Simulation summary

Within SevenNet-0+D3(BJ) (machine-learned potential), 1T-SnSe2 (P-3m1) (-1.5% biaxial strain in the (0001) plane) is found to have an energy relative to the unstrained cell of 3.472 meV/atom and a mean in-plane stress, positive in tension of -1.521 GPa.
La2CoCuSb4 (P-4m2) (+1.5% biaxial strain in the (001) plane) was studied in r²SCAN+rVV10, where its density of states within about 0.2 eV of the Fermi level equals 0.421 states/eV per atom and its spin polarisation near the Fermi level equals -21.90 %.
Within PBEsol, WTiO4 (Cmmm) (-0.75% biaxial strain in the (001) plane) is found to have a longest distance from Ti to its first shell of neighbours of 1.981 Å and a strain normal to the (001) plane of 0.706 %.
Within PBE0@PBE, CaYGaO4 (I4mm) is found to have a calculated band gap of 6.31 eV.
Within MACE-MPA-0 (machine-learned potential), CoNi3Cu2Sn2 (Pm) (+0.8% biaxial strain in the (010) plane) is found to have a volume of 13.4 Å³ per atom.
TiSn3S8 (R-3m) was studied in PBE, where its mean electron mass equals 0.64 electron masses.
MnFePtNi9 (P4mm) (-1.6% biaxial strain in the (110) plane) was studied in MACE-MPA-0 (machine-learned potential), where its energy relative to the unstrained cell equals 7.469 meV/atom and its mean in-plane stress, positive in tension equals -6.527 GPa.
ordered TiSi0.5Ge1.5 (C222_1) was studied in PBEsol, where its density of states within about 0.4 eV of the Fermi level equals 0.354 states/eV per atom and its energy relative to the C2 order equals -5.131 meV/atom.
ordered AlP0.8As0.2 (R3m) was studied in GFN1-xTB (tight binding), where its bulk modulus equals 69 GPa.
Within PBEsol, tetragonal Pt2Si (+2.4% uniaxial strain along [100]) is found to have a density of states within about 0.2 eV of the Fermi level of 0.267 states/eV per atom, a mean Fermi velocity of 9.848 10⁵ m/s, an energy relative to the unstrained cell of 4.109 meV/atom and a uniaxial stress, positive in tension of 3.815 GPa.
Within vdW-DF-cx, VFe (Pm-3m) is found to have an elastic constant C12 of 217.3 GPa, an elastic constant C44 of 88.81 GPa, a largest spin moment on one atom of 0.881 μB, a Poisson's ratio (Hill average) of 0.375, a longitudinal speed of sound in a polycrystal of 6.618 km/s and a transverse speed of sound in a polycrystal of 2.957 km/s. Measurements on VFe (Pm-3m) find an ordered moment of 1.14 μB (CsCl type, ordered, for Fe, approximate, derived from sublattice moments of 80% ordered sample).
VWO5 (Cc) was studied in vdW-DF, where its volume equals 11.6 Å³ per atom.
Within LDA, a two-dimensional structure of WSeTe (+2.4% biaxial strain in its plane) (remark: without LO-TO splitting) is found to have a top optical phonon of 281 cm⁻¹.
Within PBEsol, LaAu2 (Imma) is found to have a density of states within about 0.4 eV of the Fermi level of 0.697 states/eV per atom and a melting point of 1268 K. Experimentally, it has a melting point of 1487 K.
ZrSe2 (P-3m1) was studied in PBE+D3(BJ), where its shear modulus (Hill average) equals 26.33 GPa, its Young's modulus (Hill average) equals 63.38 GPa, its elastic constant C11 equals 109.0 GPa, its elastic constant C12 equals 21.47 GPa, its elastic constant C13 equals 9.52 GPa and its elastic constant C33 equals 48.98 GPa.
fluorite-type Al2Cu was studied in PET-MAD-S 1.6 (machine-learned potential), where its energy relative to the C2/m structure equals -132.6 meV/atom.
Within GFN1-xTB (tight binding), B5NP4 (R3m) is found to have an elastic constant C44 of 129.1 GPa, a Poisson's ratio (Hill average) of 0.216, a Vickers hardness (empirical estimate) of 19.52 GPa, a longitudinal speed of sound in a polycrystal of 10.99 km/s, a transverse speed of sound in a polycrystal of 6.614 km/s and an elastic Debye temperature of 985.7 K.
Within HSE06@PBE, hexagonal Na3Sb (P6_3/mmc) (+3% uniaxial strain along [1-100]) is found to have a calculated band gap of 0.96 eV. Experiment gives Na3Sb (hexagonal, Na3As type, P63/mmc) a band gap of 1.1 eV (n-type).
HfTa2Nb2C5 (R-3m) was studied in PET-MAD-S 1.6 (machine-learned potential) (remark: without LO-TO splitting), where its top optical phonon equals 637 cm⁻¹.
Mn9InGa2 (P-62m) (+1% biaxial strain in the (0001) plane) was studied in LDA, where its density of states within about 0.4 eV of the Fermi level equals 1.230 states/eV per atom, its spin polarisation near the Fermi level equals -10.81 % and its largest spin moment on one atom equals 0.666 μB.
Na4AuBiS4 (C2/m) was studied in PET-MAD-S 1.6 (machine-learned potential) (remark: without LO-TO splitting), where its top optical phonon equals 289 cm⁻¹.
Sn3Si (P3m1) (-2.25% uniaxial strain along [0001], other dimensions held) was studied in PBEsol, where its mean distance to the nearest neighbour equals 2.637 Å, its shortest distance from Si to its first shell of neighbours equals 2.576 Å and its longest distance from Si to its first shell of neighbours equals 2.652 Å.
Within PET-OMat-S (machine-learned potential), MoNi2Cu (Fm-3m) (remark: without LO-TO splitting) is found to have a top optical phonon of 232 cm⁻¹.
Within LDA, ordered Hf0.75Zr0.25O2 (Pmm2) (+1% uniaxial strain along [001]) is found to have a longest distance from Zr to its first shell of neighbours of 2.351 Å and a mean transverse strain of -0.113 %.